{"compound": "rhombohedral CsPbBr₃", "space_group": "No. 167", "method": "r2SCAN+rVV10", "formation energy [eV per atom]": -1.7}
{"compound": "monoclinic Sb₄SeTe₅", "space_group": "No. 12", "method": "MVS", "average DOS within approximately ±0.2 eV of the Fermi level [states/eV per atom]": 0.104}
{"compound": "orthorhombic MgHg₂Zn₂Te₅", "space_group": "No. 44", "method": "PET-OMAD-S (machine-learned potential)", "remark": "without LO-TO splitting", "highest-frequency Γ mode without LO–TO splitting [cm-1]": 276}
{"compound": "tetragonal Y₂CuAgC", "space_group": "No. 123", "method": "DFT-PBEsol", "average DOS within approximately ±0.4 eV of the Fermi level [states/eV per atom]": 0.684}
{"compound": "cubic BaF₂", "system": "+0.8% biaxial strain in the (110) plane", "experiment": "unstrained BaF2 (Fm-3m): volume = 19.86 Å³/atom (diffraction)", "method": "PET-OMat-S (machine-learned potential)", "mean atomic volume [A^3/atom]": 21}
{"compound": "cubic V₇Rh", "space_group": "No. 229", "method": "r2SCAN+SOC", "calculated E_gap [eV]": 0.0}
{"compound": "monoclinic ZnPbSn₂S₂Se₂", "space_group": "No. 10", "method": "DFT (LDA)", "remark": "doubtful: the cell and its end members may not have kept one structure", "mixing energy relative to PbSnSSe and ZnSnSSe in the P2/m structure [meV/atom]": 57.57}
{"compound": "orthorhombic PtBiTe", "space_group": "No. 31", "method": "DFT-PBEsol", "elastic Debye temperature θD [K]": 178.9}
{"compound": "MgTiPt2", "space_group": "P4/mmm", "method": "DFT-PBEsol", "lowest q = 0 optical phonon frequency ν_opt (minus sign if imaginary) [cm-1]": 78.34}
{"compound": "rhombohedral MgLaPtAu", "space_group": "No. 160", "method": "DFT-PBEsol", "elastic Debye temperature θD [K]": 212.7}
{"compound": "tetragonal BaIn₂Se₄", "space_group": "No. 97", "method": "MACE-MPA-0 (machine-learned potential)", "Voigt–Reuss–Hill shear modulus [GPa]": 12.12, "Hill Young's modulus EH [GPa]": 30.68, "c11 [GPa]": 32.21, "c12 [GPa]": 13.29, "c13 [GPa]": 11.92, "c33 [GPa]": 66.42}
{"compound": "trigonal Cu₂ThSb₂", "space_group": "No. 164", "system": "on the lattice of Na2ThSb2", "method": "PET-OMat-S (machine-learned potential)", "remark": "without LO-TO splitting", "highest-frequency Γ mode without LO–TO splitting [cm-1]": 138}